DFT results

tetragonal LaLuAl$_2$O$_6$ [I-42m], at 1.5 GPa
functional: PBE+D3(BJ)
calculated band gap: 3.87 eV

hexagonal ZrSiO$_4$ [P6$_3$mc]
functional: HSE06@PBE
calculated band gap: 6.46 eV
lab value: ZrSiO4 (I41/amd): band gap 7.1 eV (estimate from synchrotron-excited luminescence spectra)

tetragonal ordered PbS$_{0.5}$Se$_{0.5}$ [P4mm]
functional: HSE06
calculated band gap: 0.64 eV
lab value: PbS0.5Se0.5 (alloy, Fm-3m): band gap 0.33 eV (300 K)

sphalerite (ZnS)
functional: PBE
calculated band gap: 2.02 eV
lab value: band gap 3.6 eV (sphalerite, at Γ)

CoPtSi2 [P21]
functional: LDA
calculated band gap: 0.00 eV

monoclinic Au$_3$Pd$_5$Sn$_8$ [Pm], on the lattice of Au3Cu5Sn8
functional: r2SCAN+SOC
calculated band gap: 0.00 eV

cubic CuRu$_2$P$_2$I$_2$ [F-43m], -0.5% uniaxial strain along [111]
functional: PBEsol
calculated band gap: 0.00 eV

tetragonal Sr$_2$ZrRuO$_6$ [P4/mbm], +2% uniaxial strain along [110]
functional: r2SCAN
calculated band gap: 0.00 eV

tetragonal LaSi$_2$NbO$_8$ [I-4m2], on the lattice of YSi2NbO8
functional: HSEsol
calculated band gap: 3.82 eV

MoSeTe [P-3m1], -1.2% biaxial strain in the (0001) plane
functional: HSE06@PBE
calculated band gap: 0.81 eV

NaMnO2 [P-1]
functional: r2SCAN
calculated band gap: 1.91 eV

antiperovskite Cr$_3$GaN
functional: PBEsol
calculated band gap: 0.00 eV